Computed values

With r2SCAN, we obtain for Fe4MgNiO8 (space group R3m) (remark: not the ground state) a largest local spin magnetic moment μ_spin of 4.152 Bohr magnetons. With PBE+U, we obtain for CsK2Mn2F7 (space group I4/mmm) a largest local spin magnetic moment μ_spin of 4.660 Bohr magnetons. With PBE, we obtain for Mn2ZrPbO6 (space group R3) a largest local spin magnetic moment μ_spin of 4.091 Bohr magnetons. With PBE, we obtain for spinel FeCr2S4 (space group Fd-3m) (at 10 GPa) a largest local spin magnetic moment μ_spin of 2.584 Bohr magnetons. When FeCr2S4 (Fd-3m) at ambient pressure is measured, the ordered moment is 4.2 μB (powder, for Fe, neutron diffraction). Calculations on MnP-type FeP (space group Pnma) with LAK yield a largest local spin magnetic moment μ_spin of 1.501 Bohr magnetons. In the lab, FeP (Pnma) shows an ordered moment of 0.46 μB (MnP-type orthorhombic, helimagnetic, for Fe, neutron diffraction). With HSE03, we obtain for Cd2Co3Cu3N2 (space group P-4m2) (+2.4% (001) biaxial strain) a largest local spin magnetic moment μ_spin of 1.696 Bohr magnetons. Calculations on HfTi2VO8 (space group Pmmm) (+5.4% shear strain between [010] and [001]) with PBE+U yield a largest local spin magnetic moment μ_spin of 1.063 Bohr magnetons. With PBE+U, we obtain for chromous orthosilicate (space group Fddd) a largest local spin magnetic moment μ_spin of 3.604 Bohr magnetons. With PBE, we obtain for FeIrO6Sr3 (space group R-3c) a largest local spin magnetic moment μ_spin of 3.790 Bohr magnetons. With PBE, we obtain for Co4V4Ge7 (space group I4/mmm) a largest local spin magnetic moment μ_spin of 0.000 Bohr magnetons. With PBE, we obtain for MnO6Ti2Zn (space group R3) ([1-100], [11-20] shear strain component = +1.5%) a largest local spin magnetic moment μ_spin of 4.230 Bohr magnetons, a strain energy E_s of 0.551 meV per atom and a shear stress σ_s of 1.109 GPa. With r2SCAN, we obtain for Co2F9K3Ni (space group R-3m) a largest local spin magnetic moment μ_spin of 2.730 Bohr magnetons. Calculations on rhodochrosite (manganous carbonate) (-1% (10-10) biaxial strain) with LDA+U yield a largest local spin magnetic moment μ_spin of 4.583 Bohr magnetons. As measured, unstrained MnCO3 (calcite, R-3c) has an ordered moment of 5 μB (for Mn). With PBEsol, we obtain for manganese monotelluride (space group P63/mmc) (remark: not the ground state) a largest local spin magnetic moment μ_spin of 3.490 Bohr magnetons. Experimentally, it has an ordered moment of 4.62 μB (for Mn, at 2 K, by neutron diffraction, on a single crystal). Calculations on CeF6Tl3 (space group Fm-3m) (under 2 GPa) with HSE06 yield a largest local spin magnetic moment μ_spin of 0.901 Bohr magnetons. With PBE+U, we obtain for K2MnO9Si3 (space group R3) a largest local spin magnetic moment μ_spin of 3.140 Bohr magnetons. With PBEsol, we obtain for FeSbV (space group F-43m) (same cell size and shape as NbFeSb) a largest local spin magnetic moment μ_spin of 0.000 Bohr magnetons. With WC, we obtain for AlBi2FeO6 (space group R3) (-1.5% uniaxial strain parallel to [0001]) (remark: not the ground state) a largest local spin magnetic moment μ_spin of 3.710 Bohr magnetons, a strain energy E_s of 1.155 meV per atom and a uniaxial stress σ (positive in tension) of -2.182 GPa. With r2SCAN, we obtain for Na2NiO7V2 (space group P1) a largest local spin magnetic moment μ_spin of 1.670 Bohr magnetons. With PBE, we obtain for Hf6Mn16Si7 (space group Fm-3m) a largest local spin magnetic moment μ_spin of 1.790 Bohr magnetons. With PBE0, we obtain for RbNiCl3 (space group P63/mmc) (+2% uniaxial strain along [0001]) a largest local spin magnetic moment μ_spin of 1.649 Bohr magnetons. Experiment gives unstrained RbNiCl3 (hexagonal, P63/mmc) an ordered moment of 1.5 μB (for Ni, 4.2 K). Calculations on La2FeAlO6 (space group R-3) with HSE06 yield a largest local spin magnetic moment μ_spin of 0.977 Bohr magnetons. With PBE+U, we obtain for Cr3Li4Ni3O12 (space group F222) a largest local spin magnetic moment μ_spin of 2.740 Bohr magnetons. Calculations on Co2K7O6Rb (space group C2/m) with PBE+U yield a largest local spin magnetic moment μ_spin of 2.560 Bohr magnetons. Calculations on EuSrVO4 (space group I4mm) (+2% uniaxial strain along [100], other dimensions held) with PBEsol yield a largest local spin magnetic moment μ_spin of 6.418 Bohr magnetons, a strain energy E_s of 4.004 meV per atom and a uniaxial stress σ (positive in tension) of 5.229 GPa. With PBE, we obtain for Cr6Ga6Hf (space group Immm) a largest local spin magnetic moment μ_spin of 0.010 Bohr magnetons. With rev-vdW-DF2, we obtain for iron(III) oxychloride (space group P2/c) (+1% uniaxial strain parallel to [100]) a largest local spin magnetic moment μ_spin of 3.551 Bohr magnetons, a strain energy E_s of 0.465 meV per atom and a uniaxial stress σ (positive in tension) of 0.995 GPa. Calculations on O9Te2V2 (space group Fdd2) with PBE+U yield a largest local spin magnetic moment μ_spin of 0.000 Bohr magnetons. Calculations on BaMnSb2 (space group I4/mmm) (-2.4% (100) biaxial strain) with LDA yield a largest local spin magnetic moment μ_spin of 3.757 Bohr magnetons. In experiments on BaMnSb2 (I4/mmm), the ordered moment is 3.95 μB (for Mn, at 4 K, by neutron diffraction, on a single crystal). With PBE+U, we obtain for Co2Ga3Gd (space group Cmcm) a largest local spin magnetic moment μ_spin of 6.940 Bohr magnetons. With PBE+U, we obtain for FNiO3Se (space group P21/c) a largest local spin magnetic moment μ_spin of 1.740 Bohr magnetons. Calculations on an isolated sheet of iron trichloride with LDA (remark: not the ground state) yield a largest local spin magnetic moment μ_spin of 3.755 Bohr magnetons.